| crystal | symmetry | case | theory | result | expt. |
|---|---|---|---|---|---|
| Co<sub>3</sub>Fe<sub>3</sub>Ni<sub>4</sub> | P4mm | uniaxially strained by +2% along [001] | SevenNet-0 (machine-learned potential) | strain-induced change in total energy 1.791 meV/atom; applied uniaxial stress (σ > 0 for tension) 2.766 GPa | - |
| Co<sub>2</sub>In<sub>9</sub>K | P6/mmm | - | PBE | lowest q = 0 optical phonon frequency ν<sub>opt</sub> (minus sign if imaginary) 28.26 cm^-1 | - |
| Fe<sub>2</sub>PdPt | Cmmm | - | SevenNet-0 (machine-learned potential) | atomic volume 13.8 A^3/atom | - |
| wurtzite InP | - | uniaxially strained by +1.6% along [1-100] | SevenNet-l3i5 (machine-learned potential) | atomic volume 26.7 A^3/atom | unstrained InP (F-43m): volume = 25.03 Å³/atom (diffraction) |